Calculated properties

FrRb<sub>2</sub>I<sub>3</sub> (P-3m1) | PBEsol | mean atomic volume 51.8 Å3/atom
SrHfPd<sub>2</sub>Al (I-4m2) | MACE-MPA-0 (machine-learned potential) | mean atomic volume 21.9 Å3/atom
Cd<sub>3</sub>S<sub>2</sub>Te (P6<sub>3</sub>mc) | Stillinger-Weber (force field) | mean atomic volume 27.6 Å3/atom
ordered In<sub>0.75</sub>Ga<sub>0.25</sub>P<sub>0.75</sub>As<sub>0.25</sub> (Amm2) | MACE-MPA-0 (machine-learned potential) | mean atomic volume 25.9 Å3/atom
Mn<sub>3</sub>PtAs (P-4m2) | r2SCAN | mean atomic volume 19.7 Å3/atom
Mn<sub>2</sub>SnS<sub>4</sub> (Cmmm) | MACE-MPA-0 (machine-learned potential) | mean atomic volume 20.3 Å3/atom
CsRbS (P4<sub>2</sub>/mmc) | PET-OMAD-S (machine-learned potential) | mean atomic volume 40.4 Å3/atom
Ni<sub>2</sub>AuSi (P4/mmm) | PBEsol | mean atomic volume 12.3 Å3/atom
chalcopyrite magnesium silicon phosphide (I-42d), +2% axial strain in the [100] direction | r2SCAN | mean atomic volume 20.9 Å3/atom [observed: unstrained MgSiP2 (I-42d): volume = 20.65 Å³/atom (diffraction)]
TeBiI (P3m1) | vdW-DF3-opt1 | mean atomic volume 37.3 Å3/atom
ordered Sn<sub>0.125</sub>Ge<sub>0.75</sub>Si<sub>0.125</sub> (P3m1), P = 1.5 GPa | r2SCAN | mean atomic volume 23.4 Å3/atom
B2 iron monosilicide, under biaxial strain of +2% in the (001) plane | HSE06 | mean atomic volume 10.3 Å3/atom
Fr<sub>2</sub>AgAsCl<sub>6</sub> (Fm-3m), under biaxial strain of +2.4% in the (001) plane | MS-B86bl | mean atomic volume 31.4 Å3/atom
PtNiCuAl<sub>3</sub> (P4mm) | r2SCAN-L | mean atomic volume 13.1 Å3/atom
δ-AuSn (P6<sub>3</sub>/mmc), -1% axial strain in the [0001] direction | MS2 | mean atomic volume 22.2 Å3/atom [observed: unstrained AuSn (P63/mmc): volume = 22.35 Å³/atom (diffraction)]
ordered Hf<sub>0.5</sub>Zr<sub>0.5</sub>O<sub>2</sub> (Pmn2<sub>1</sub>) | TM | mean atomic volume 10.0 Å3/atom
ScRuCo<sub>2</sub>C (P4/mmm), under biaxial strain of -2% in the (001) plane | HSE06 (remark: doubtful) | mean atomic volume 11.7 Å3/atom
AgAu (Pmma) | HSEsol | mean atomic volume 16.9 Å3/atom
BaO (barium oxide) (P4<sub>2</sub>/mnm) | LDA | mean atomic volume 25.7 Å3/atom
MgCu<sub>2</sub>HfTe<sub>4</sub> (I-42m) | r2SCAN+D3(BJ) | mean atomic volume 29.3 Å3/atom
ordered Mg<sub>0.2</sub>Cd<sub>0.8</sub>O (I4/m), under biaxial strain of +1% in the (100) plane | PBEsol | mean atomic volume 12.4 Å3/atom
MnGaGe (Fmmm) | MACE-MPA-0 (machine-learned potential) | mean atomic volume 15.0 Å3/atom
hexagonal Pd<sub>2</sub>Ge (P-62m) | HISS | mean atomic volume 14.8 Å3/atom
RbBiSTe (R3m) | PBEsol | mean atomic volume 32.6 Å3/atom
CaTlSbI<sub>4</sub>Br<sub>2</sub> (C2) | PBEsol | mean atomic volume 40.6 Å3/atom
Mg6SSe2Te3 (Pm), -1.2% biaxial strain in the (100) plane | LDA | mean atomic volume 28.2 Å3/atom
ordered Sr<sub>0.5</sub>Ca<sub>0.5</sub>SnTeS (P2/m) | PET-OMat-S (machine-learned potential) | mean atomic volume 30.7 Å3/atom
ZrNbCSn (P-3m1) | r2SCAN+D3(BJ)-ATM | mean atomic volume 16.8 Å3/atom
ScAg4 (I4/m) | r2SCAN | mean atomic volume 17.7 Å3/atom [observed: volume = 17.58 Å³/atom (diffraction)]
La3AlO (Pm-3m) | PET-OMAD-S (machine-learned potential) | mean atomic volume 25.1 Å3/atom
CuAu-ordered silver indium sulfide | r2SCAN+SOC | mean atomic volume 24.5 Å3/atom [observed: AgInS2 (R-3m): volume = 19.76 Å³/atom (diffraction)]
ordered Ga<sub>0.5</sub>Al<sub>0.5</sub>P<sub>0.25</sub>Sb<sub>0.5</sub>As<sub>0.25</sub> (C2) | MS1 | mean atomic volume 25.3 Å3/atom